Simulation summary

Calculations on double perovskite Ba2MgMoO6 with MN12-SX yield a theoretical energy band gap of 3.63 eV. When it is measured, the band gap is 2.7 eV (powder, diffuse reflectance).
With DD-r2SCANH+SOC, we obtain for rhombohedral PbSrSTe (space group #160) a theoretical energy band gap of 1.94 eV.
Calculations on monoclinic BeZnSe2 (space group #9) with GW (G0W0 from r2SCAN) yield a theoretical energy band gap of 3.82 eV.
With LDA, we obtain for tetragonal strontium metatantalate (space group #123) a theoretical energy band gap of 2.09 eV. In experiments on SrTa2O6 (orthorhombic, Pnma), the band gap is 4.4 eV.
Calculations on rhombohedral Sc4IrCoNi2 (space group #166) with vdW-DF2 yield a theoretical energy band gap of 0.00 eV.
Calculations on Sc2CoAlGe (space group C2/m) with HSE06 yield a theoretical energy band gap of 0.00 eV.
Calculations on tetragonal La2Ir3CuGa4 (space group #115) (biaxial ε∥ = +2%, (110) plane) with HSEsol yield a theoretical energy band gap of 0.00 eV.
Calculations on palmierite-type strontium orthovanadate with LDA yield a theoretical energy band gap of 3.67 eV. Experiment gives it a band gap of 3.75 eV (powder, UV-vis diffuse reflectance).